{"formula": "Ca3MgTe4", "sg": "P4/mmm", "xc": "r2SCAN+rVV10", "ω_max [cm⁻¹]": 242, "frequency of the highest longitudinal optical (LO) mode at the Γ point [cm⁻¹]": 242, "DOS-weighted average phonon frequency ωav [cm⁻¹]": 123, "Debye temperature from the mean phonon frequency [K]": 237, "widest phononic band gap [cm⁻¹]": 0, "zero-point energy correction [meV/atom]": 23.0}
{"formula": "L10 FeNi", "sg": "P4/mmm, tetragonal", "xc": "DFT (r2SCAN)", "ω_max [cm⁻¹]": 316, "DOS-weighted average phonon frequency ωav [cm⁻¹]": 207, "Debye temperature from the mean phonon frequency [K]": 397, "widest phononic band gap [cm⁻¹]": 0, "zero-point energy correction [meV/atom]": 38.5, "isochoric specific heat capacity (298 K) [J/(g K)]": 0.399, "expt.": "FeNi (alloy, Fm-3m): Debye temperature 419 K (from elastic constants, from low-temperature single-crystal elastic constants)"}
{"formula": "tetragonal Ba2Ca2As2O", "sg": "I4/mmm, tetragonal", "xc": "r2SCAN+rVV10", "ω_max [cm⁻¹]": 412, "frequency of the highest longitudinal optical (LO) mode at the Γ point [cm⁻¹]": 375, "DOS-weighted average phonon frequency ωav [cm⁻¹]": 160, "Debye temperature from the mean phonon frequency [K]": 307, "widest phononic band gap [cm⁻¹]": 0, "zero-point energy correction [meV/atom]": 29.7}
{"formula": "monoclinic Ga2Ti2O7 (gallium titanium oxide)", "sg": "P21/c, monoclinic", "xc": "DFT (r2SCAN)", "ω_max [cm⁻¹]": 1018, "frequency of the highest longitudinal optical (LO) mode at the Γ point [cm⁻¹]": 1018, "DOS-weighted average phonon frequency ωav [cm⁻¹]": 392, "Debye temperature from the mean phonon frequency [K]": 753, "widest phononic band gap [cm⁻¹]": 0, "zero-point energy correction [meV/atom]": 73.0}
{"formula": "CuNiInF6", "sg": "P-31c", "xc": "r2SCAN+U", "remark": "may be too low, without LO-TO splitting", "ω_max [cm⁻¹]": 450}
{"formula": "L12 TiAl3", "sg": "Pm-3m, cubic", "xc": "DFT (r2SCAN)", "ω_max [cm⁻¹]": 367, "DOS-weighted average phonon frequency ωav [cm⁻¹]": 260, "Debye temperature from the mean phonon frequency [K]": 499, "widest phononic band gap [cm⁻¹]": 0, "zero-point energy correction [meV/atom]": 48.4, "isochoric specific heat capacity (298 K) [J/(g K)]": 0.677, "expt.": "TiAl3 (I4/mmm): Debye temperature 681 K (single crystal, 295 K, from elastic constants, ultrasonic velocities)"}
{"formula": "monoclinic Al2O3 (aluminum oxide)", "sg": "C2/m, monoclinic", "xc": "DFT (r2SCAN)", "ω_max [cm⁻¹]": 950, "frequency of the highest longitudinal optical (LO) mode at the Γ point [cm⁻¹]": 950, "DOS-weighted average phonon frequency ωav [cm⁻¹]": 499, "Debye temperature from the mean phonon frequency [K]": 958, "widest phononic band gap [cm⁻¹]": 0, "zero-point energy correction [meV/atom]": 92.9, "expt.": "Al2O3 (phase not stated): Debye temperature 1045 K"}
{"formula": "CrV4S8", "sg": "P63/mmc", "xc": "DFT (r2SCAN)", "remark": "may be too low, without LO-TO splitting", "ω_max [cm⁻¹]": 442}
{"formula": "tetragonal BeS (beryllium sulfide)", "sg": "P42/mnm, tetragonal", "xc": "DFT (r2SCAN)", "ω_max [cm⁻¹]": 716, "frequency of the highest longitudinal optical (LO) mode at the Γ point [cm⁻¹]": 716, "DOS-weighted average phonon frequency ωav [cm⁻¹]": 393, "Debye temperature from the mean phonon frequency [K]": 753, "widest phononic band gap [cm⁻¹]": 58, "zero-point energy correction [meV/atom]": 73.0}
{"formula": "SrSnF6", "sg": "Fm-3m", "xc": "DFT (r2SCAN)", "remark": "has imaginary modes", "ω_max [cm⁻¹]": 625, "frequency of the highest longitudinal optical (LO) mode at the Γ point [cm⁻¹]": 623}
{"formula": "cubic Ba2FeHfO6 (barium iron hafnium oxide)", "sg": "Fm-3m, cubic", "xc": "r2SCAN+U", "remark": "has imaginary modes; may be too low, without LO-TO splitting", "ω_max [cm⁻¹]": 715}
{"formula": "AlCrRhO6", "sg": "P42nm", "xc": "DFT (r2SCAN)", "remark": "may be too low, without LO-TO splitting", "ω_max [cm⁻¹]": 753}
{"formula": "ScGeSbO6", "sg": "P42nm", "xc": "DFT (r2SCAN)", "ω_max [cm⁻¹]": 804, "DOS-weighted average phonon frequency ωav [cm⁻¹]": 409, "Debye temperature from the mean phonon frequency [K]": 785, "widest phononic band gap [cm⁻¹]": 12, "zero-point energy correction [meV/atom]": 76.1, "isochoric specific heat capacity (298 K) [J/(g K)]": 0.480}
{"formula": "cubic Ni2SiO4", "sg": "Fd-3m, cubic", "xc": "r2SCAN+U", "ω_max [cm⁻¹]": 945, "frequency of the highest longitudinal optical (LO) mode at the Γ point [cm⁻¹]": 934, "DOS-weighted average phonon frequency ωav [cm⁻¹]": 440, "Debye temperature from the mean phonon frequency [K]": 844, "widest phononic band gap [cm⁻¹]": 204, "zero-point energy correction [meV/atom]": 81.8, "expt.": "Debye temperature 708 K (single crystal, from elastic constants, mean sound speed from measured single-crystal elastic constants)"}
{"formula": "hexagonal La-Pd-In compound LaPdIn", "sg": "P-62m, hexagonal", "xc": "DFT (r2SCAN)", "ω_max [cm⁻¹]": 169, "DOS-weighted average phonon frequency ωav [cm⁻¹]": 95, "Debye temperature from the mean phonon frequency [K]": 182, "widest phononic band gap [cm⁻¹]": 13, "zero-point energy correction [meV/atom]": 17.6, "isochoric specific heat capacity (298 K) [J/(g K)]": 0.204, "expt.": "Debye temperature 195 K (hexagonal ZrNiAl-type, ceramic, calorimetric, low-temperature specific heat)"}
{"formula": "monoclinic NbVO4 (niobium vanadium oxide)", "sg": "P2/c, monoclinic", "xc": "r2SCAN+U", "ω_max [cm⁻¹]": 819, "frequency of the highest longitudinal optical (LO) mode at the Γ point [cm⁻¹]": 806, "DOS-weighted average phonon frequency ωav [cm⁻¹]": 384, "Debye temperature from the mean phonon frequency [K]": 737, "widest phononic band gap [cm⁻¹]": 0, "zero-point energy correction [meV/atom]": 71.4}